Calculated properties

monoclinic TlNb12Te16 [Cm, monoclinic] / r2SCAN+rVV10 / shear modulus: 41 GPa / Young's modulus: 102 GPa
Ba4SI3 [R-3m] / r2SCAN / shear modulus: 14 GPa / Young's modulus: 37 GPa
cotunnite hafnium oxide / r2SCAN / shear modulus: 104 GPa / Young's modulus: 275 GPa [lab value: HfO2 (P21/c): shear modulus = 109.2 GPa (powder, sonic resonance at room temperature); HfO2 (monoclinic, P21/c): Young's modulus = 240 GPa (298 K)]
Sr5Bi3N [P63/mcm] / r2SCAN+rVV10 / shear modulus: 25 GPa / Young's modulus: 61 GPa
CaZn2F6 [C2/m] / r2SCAN / shear modulus: 25 GPa / Young's modulus: 67 GPa
orthorhombic NiMnO2(OH) [Cmc21, orthorhombic] / r2SCAN / shear modulus: 69 GPa / Young's modulus: 180 GPa
tetragonal Sr4SbAsO [P4/nmm, tetragonal] / r2SCAN / shear modulus: 31 GPa / Young's modulus: 77 GPa
monoclinic Tm2Ta3Si4 [P21/c, monoclinic] / r2SCAN / shear modulus: 111 GPa / Young's modulus: 271 GPa
monoclinic Mn2FeSbO6 [P21/c, monoclinic] / r2SCAN+U / shear modulus: 86 GPa / Young's modulus: 223 GPa
tetragonal CuMg2AlSe4 [I-4, tetragonal] / r2SCAN+rVV10 / shear modulus: 22 GPa / Young's modulus: 59 GPa
cubic Zn3BeSe4 [P-43m, cubic] / r2SCAN / shear modulus: 35 GPa / Young's modulus: 89 GPa
monoclinic Hf2CoCuGe2 [P21/m, monoclinic] / r2SCAN / shear modulus: 85 GPa / Young's modulus: 216 GPa
tetragonal In5Bi3 [I4/mcm, tetragonal] / r2SCAN+rVV10 / shear modulus: 7 GPa / Young's modulus: 20 GPa
tetragonal V6AlSn [P4/mmm, tetragonal] / r2SCAN / shear modulus: 68 GPa / Young's modulus: 174 GPa
CsTbS2 [P63/mmc] / r2SCAN / shear modulus: 27 GPa / Young's modulus: 67 GPa
tetragonal CuGa5Te8 [P-42m, tetragonal] / r2SCAN+rVV10 / shear modulus: 23 GPa / Young's modulus: 57 GPa